Simulation summary

- Pt4Ni2CuAgAl8 (space group Imm2): PBEsol calculated bandgap 0.00 eV
- MgO, (110)-cut slab, ~7 Å thick: HSE06@PBE calculated bandgap 3.51 eV
- Sn3PbSe4 (space group Pm-3m, cubic): PBE0 (remark: doubtful: the run may have ended in a false, metastable or unconverged electronic or spin state) calculated bandgap 0.00 eV
- BiCuSeO (space group P4/nmm, tetragonal): HSEsol calculated bandgap 1.05 eV; vs expt.: band gap = 0.8 eV (tetragonal ZrCuSiAs type, powder, 300 K, UV-Vis diffuse reflectance)